Hf₂Zr₂O (hafnium zirconium oxide) [P4/mmm] by MACE-MPA-0 (machine-learned potential) (remark: without LO-TO splitting) => highest Γ-point phonon frequency 397 1/cm
zinc selenide (ZnSe) [R3m], (0001) plane strained biaxially by -1% by r²SCAN (remark: without LO-TO splitting) => highest Γ-point phonon frequency 240 1/cm [lab value: unstrained ZnSe (zinc blende, F-43m): highest zone-centre phonon 205 cm⁻¹ (powder, 300 K, Raman scattering)]
4Hb-TaS2 [P63/mmc], +1% biaxial strain in the (0001) plane, other dimensions held by r2SCAN+D3(BJ) (remark: without LO-TO splitting) => highest Γ-point phonon frequency 397 1/cm [lab value: unstrained TaS2 (2H, P63/mmc): highest zone-centre phonon 404 cm⁻¹ (single crystal, 300 K, Raman spectroscopy)]
intermetallic SrMgAuGa [R3m] by PBEsol (remark: without LO-TO splitting) => highest Γ-point phonon frequency 235 1/cm
Ge₂SSe [I-42d] by PBEsol (remark: without LO-TO splitting) => highest Γ-point phonon frequency 206 1/cm
Rb2MoOBr5 [I4mm], on the lattice of Cs2MoOBr5 by MACE-MPA-0 (machine-learned potential) (remark: without LO-TO splitting) => highest Γ-point phonon frequency 892 1/cm
InGa₂S₂ (indium gallium sulfide) [R3m] by PET-OMat-S (machine-learned potential) (remark: without LO-TO splitting) => highest Γ-point phonon frequency 236 1/cm
ScAg₂Si₂ (scandium silver silicide) [I4/mmm] by SevenNet-l3i5 (machine-learned potential) (remark: without LO-TO splitting) => highest Γ-point phonon frequency 522 1/cm
TaMoPt2 [Pmmm] by MACE-MPA-0 (machine-learned potential) (remark: without LO-TO splitting) => highest Γ-point phonon frequency 179 1/cm
AsCo₂O₂Sb [P2₁] by PET-MAD-S 1.6 (machine-learned potential) (remark: without LO-TO splitting) => highest Γ-point phonon frequency 556 1/cm
CsBaAs (cesium barium arsenide) [P4/nmm] by PET-OMAD-S (machine-learned potential) (remark: without LO-TO splitting) => highest Γ-point phonon frequency 124 1/cm
intermetallic VFeIrPt [Pmmm] by PBEsol (remark: doubtful; without LO-TO splitting) => highest Γ-point phonon frequency 237 1/cm
Br₂CdCl₂Rb₂ [I4/mmm] by HSE06 (remark: without LO-TO splitting) => highest Γ-point phonon frequency 219 1/cm
Br₃Cs₄I [Cmmm] by r²SCAN (remark: without LO-TO splitting) => highest Γ-point phonon frequency 80 1/cm
barium triselenide (BaSe₃) [Pc] by PBEsol (remark: without LO-TO splitting) => highest Γ-point phonon frequency 252 1/cm
SSeTe₂Zn₄ [Cm], +1.5% [010] uniaxial strain by HSE06 (remark: without LO-TO splitting) => highest Γ-point phonon frequency 292 1/cm
intermetallic CuAg₂Al [I4/mmm] by optB88-vdW (remark: without LO-TO splitting) => highest Γ-point phonon frequency 221 1/cm
Mg₂O₇Sb₂ [C2/m] by HSEsol (remark: without LO-TO splitting) => highest Γ-point phonon frequency 976 1/cm
Cl₂NbSe₂ [C2/m] by rVV10 (remark: without LO-TO splitting) => highest Γ-point phonon frequency 328 1/cm
Ca4Fe [Pm-3m], on the lattice of Ca4Pt by r²SCAN (remark: without LO-TO splitting) => highest Γ-point phonon frequency 227 1/cm
yttrium orthoaluminate (YAlO₃) [Imma] by r²SCAN (remark: without LO-TO splitting) => highest Γ-point phonon frequency 777 1/cm
BrI₂ [C2], +3% [010] uniaxial strain by vdW-DF-C09 (remark: without LO-TO splitting) => highest Γ-point phonon frequency 171 1/cm
NaSbO2 [C2/c] by PBEsol (remark: without LO-TO splitting) => highest Γ-point phonon frequency 573 1/cm
K₃Ta₂BiO₉ (potassium tantalum bismuth oxide) [P-3m1], (0001) plane strained biaxially by +0.75% by r²SCAN (remark: without LO-TO splitting) => highest Γ-point phonon frequency 870 1/cm